Simulation summary

formula; symmetry; case; functional; mean atomic volume [Å3/atom]; experiment
hexagonal KCdCO3Cl; #187; -; DFT (LDA); 15.7; -
monoclinic Fr4NaAg3S4; #12; pressurized to 4 GPa; DFT (PBEsol); 28.8; -
L12 TiCo3; #221; under uniaxial strain of +0.75% in the [111] direction; EAM (force field); 12.7; unstrained TiCo3 (Pm-3m): volume 11.38 Å³/atom (diffraction)
In5P2As3; I-4m2; +0.8% biaxial strain in the (110) plane; DFT (r2SCAN); 27.6; -
trigonal SrMgAg2In2; #164; under biaxial strain of +0.5% in the (0001) plane; hybrid DFT (HSE06); 25.4; -
hexagonal UAgGa; #194; -; SevenNet-l3i5 (machine-learned potential); 20.0; -
BaOsGeO6; P-31c; -; DFT (r2SCAN); 14.5; -
cubic Ba2MgSeO6; #225; under biaxial strain of +2.4% in the (001) plane; DFT (r2SCAN); 13.0; -
hexagonal ZrRuSi; #189; under uniaxial strain of +3% in the [11-20] direction; DFT (r2SCAN); 16.1; unstrained ZrRuSi (P-62m): volume 15.78 Å³/atom (diffraction)
rhombohedral Sn7S5SeTe; #160; -; MACE-MPA-0 (machine-learned potential); 26.5; -
orthorhombic silver indium telluride; #26; -; DFT (PBEsol); 33.0; AgInTe2 (I-42d): volume 33.02 Å³/atom (diffraction)
orthorhombic ordered Cd0.25Zn0.75S0.5Se0.5; #25; -; PET-MAD-S 1.6 (machine-learned potential); 22.5; -
Pb4AsSbBr2; P2/m; -; PET-OMat-S (machine-learned potential); 33.2; -
ScZr2Ag3Al3; Amm2; -; PET-MAD-S 1.6 (machine-learned potential); 18.7; -
trigonal Au3Ga2; #164; -; OFR2; 18.3; -
hexagonal FeWP2; #187; -; MACE-MPA-0 (machine-learned potential); 12.9; -
tetragonal Ti3MoAl2; #123; -; TM; 15.9; -
cubic Hf2Pt6B; #225; -; DFT (r2SCAN); 15.5; -
orthorhombic Au3AgIn3Sn2; #20; -; SevenNet-0 (machine-learned potential); 24.7; -
trigonal SnPt2S2Se4; #164; -; rev-vdW-DF2; 21.6; -
cubic VAg3; #221; -; DFT (LDA); 15.9; -
rhombohedral Ca3SeO6; #148; -; hybrid DFT (HSE06); 12.2; -
monoclinic Sn7S2Se2Te3; #12; -; DFT (PBEsol); 27.5; -
monoclinic ordered TaSe0.25S2.75; #6; -; rev-vdW-DF2; 18.9; -